DFT results

According to rev-vdW-DF2, rhombohedral SnBiSe$_{3}$ (space group #148) (under biaxial strain of +1.6% in the (0001) plane) has a cell volume per atom of 29.8 Å^3/atom.
At the GAM level, tetragonal SrPbW$_{2}$O$_{8}$ (space group #82) (in the unit cell of BaSrW$_{2}$O$_{8}$) shows a theoretical energy band gap of 4.00 eV.
At the HSE06 hybrid DFT level, NaInO2 (space group R-3m) (-1.6% uniaxial strain along [1-100]) shows a cell volume per atom of 12.4 Å^3/atom.
According to PET-OMat-S (machine-learned potential), TiN (space group P63/mmc) (at 1.5 GPa) has a cell volume per atom of 9.9 Å^3/atom. Measurements on TiN (Fm-3m) at ambient pressure find a volume of 9.51 Å³/atom (diffraction).
According to MACE-MPA-0 (machine-learned potential), orthorhombic Ag$_{2}$SiSe$_{2}$S (space group #36) has a cell volume per atom of 24.3 Å^3/atom.
At the mBEEF level, monoclinic Y$_{2}$Al$_{3}$Si$_{2}$ (space group #12) (under biaxial strain of -3.6% in the (100) plane) shows an electronic density of states near the Fermi level (within about 0.2 eV) of 0.271 states/eV per atom.
According to r2SCAN meta-GGA, Al2SnO5 (space group Pnnm) has a hole eff. mass (directional harmonic avg.) of 2.363 mₑ.
At the DFT (PBEsol) level, trigonal In$_{3}$Al$_{3}$As$_{2}$Sb$_{4}$ (space group #156) (in the unit cell of Ga$_{3}$Al$_{3}$As$_{2}$Sb$_{4}$) shows a B$_{0}$ of 79 GPa.
According to r²SCAN+rVV10, rhombohedral Pb$_{4}$GeSe$_{3}$Te$_{2}$ (space group #166) (remark: doubtful) has a hole eff. mass (directional harmonic avg.) of 0.103 mₑ.
At the PET-MAD-S 1.6 (machine-learned potential) level, Mg2Cu2PAs (space group P-6m2) shows a cell volume per atom of 16.2 Å^3/atom.
According to MS1, monoclinic Ni$_{7}$Zn$_{3}$ (space group #12) (AFM, alternating (010) planes) has a net magnetization of 0.00 μB/atom.
At the r2SCAN meta-GGA level, Mg2Si2SbPAs2 (space group C2) shows a hole eff. mass (directional harmonic avg.) of 0.271 mₑ.
According to PET-OMat-S (machine-learned potential), monoclinic CuPd$_{3}$Au$_{2}$Sn$_{8}$ (space group #6) has a B$_{0}$ of 76 GPa.
At the r2SCAN meta-GGA level, tetragonal Ta$_{2}$Si (space group #140) (+0.8% uniaxial strain parallel to [110]) shows a cell volume per atom of 16.1 Å^3/atom.
At the DFT (PBEsol) level, CsCrTe2 (space group R3m) (at 1 GPa) shows a net magnetization of 0.75 μB/atom.
According to HSE06 hybrid DFT, M-type LuTaO$_{4}$ has a length of lattice vector a of 6.922 Å, a length of lattice vector b of 10.87 Å, a unit cell dimension c of 5.029 Å, a theoretical density of 9.723 g/cm^3, a mean NN distance of 1.955 Å and a lattice parameter β (conventional cell) of 130.7 °. When LuTaO4 (phase not stated) is measured, the density is 9.75 g/cm³.
According to DFT-LDA, SeS (space group P1) (+1% biaxial strain in the (001) plane) (remark: doubtful) has a hole eff. mass (directional harmonic avg.) of 0.857 mₑ.
At the SCAN+rVV10 level, Cu3VO4 (space group I-42m) (remark: doubtful: it includes the strain energy of another functional's geometry) shows an E$_{form}$ of -1.40 eV atom⁻¹.
According to PET-OMat-S (machine-learned potential), monoclinic InGaTa$_{2}$O$_{8}$ (space group #8) has a Hill shear modulus of 49.29 GPa, an E$_{VRH}$ of 134.2 GPa, a Poisson's ratio (Voigt–Reuss–Hill average) of 0.361, a longitudinal sound speed in the polycrystalline material of 5.791 km/s, a S-wave velocity of the polycrystalline material of 2.702 km/s and a θ$_{D}$ from the mean sound velocity of 377.4 K.
At the r2SCAN meta-GGA level, hexagonal TaWN$_{2}$ (space group #187) (biaxially strained by -3.6% in the (0001) plane, cell otherwise fixed) shows an electronic density of states near the Fermi level (within about 0.2 eV) of 0.353 states/eV per atom, an average Fermi velocity of 6.282 10⁵ m/s, a strain energy E$_{s}$ of 82.12 meV/atom and an average in-plane stress (tensile positive) of -37.80 GPa.
At the r2SCAN meta-GGA level, CaSeF (space group C2/m) (remark: doubtful) shows an effective mass of electrons of 0.83 mₑ.
According to HSE06 hybrid DFT, KLiInAs (space group R3m) (remark: doubtful: it includes the strain energy of another functional's geometry) has an E$_{form}$ of -0.47 eV atom⁻¹.
At the HSE03 level, rhombohedral Co$_{2}$CrGaO$_{6}$ (space group #146) (under biaxial strain of -1.6% in the (0001) plane) shows a net magnetization of 0.30 μB/atom.
At the DFT-LDA level, monoclinic C$_{8}$H$_{18}$As$_{2}$O$_{4}$ (space group #12) shows an effective mass of electrons of 3.93 mₑ.
At the r²SCAN+rVV10 level, tetragonal CS$_{2}$ (space group #136) shows a cell volume per atom of 26.4 Å^3/atom.
At the DFT (PBEsol) level, monoclinic Ta$_{2}$CrFeRu$_{2}$ (space group #12) (+4.5% uniaxial strain parallel to [100]) shows a net magnetization of 0.17 μB/atom.
According to r2SCAN meta-GGA, monoclinic MoNbAs$_{3}$ (space group #12) (under biaxial strain of -2.4% in the (100) plane) has a distance from molybdenum to the furthest atom in its first coordination sphere of 2.618 Å and a strain component in the direction normal to (100) of 1.021 %.
At the PET-OMat-S+D3(BJ) (machine-learned potential) level, monoclinic InGaAlS$_{3}$ (space group #8) (remark: without LO-TO splitting) shows an ω$_{max}$(Γ) of 455 cm^-1.
According to HSE06 hybrid DFT, orthorhombic LaIrAg (space group #74) has a theoretical energy band gap of 0.00 eV.
According to r2SCAN meta-GGA, SnGe5 (space group P21/m) (+1% biaxial strain in the (001) plane) has a distance from tin to the furthest atom in its first coordination sphere of 2.645 Å and a strain component in the direction normal to (001) of -0.489 %.
According to OFR2, L10 CoPt (space group #123) (under biaxial strain of -1.5% in the (001) plane) has an electronic density of states near the Fermi level (within about 0.2 eV) of 0.855 states/eV per atom, an average Fermi velocity of 4.365 10⁵ m/s, a spin polarisation in the vicinity of the Fermi level of -57.36 %, a largest single-site spin moment (m$_{max}$) of 1.891 μB and an average in-plane stress (tensile positive) of -7.016 GPa. Measurements on CoPt (P4/mmm) find an ordered moment of 1.7 μB (for Co, on a powder).
At the DFT-LDA level, Li2TaO3 (space group C2/m) (Immm order) (remark: doubtful: it includes the strain energy of another functional's geometry) shows a ΔE relative to the C2/m configuration of -29.69 meV/atom.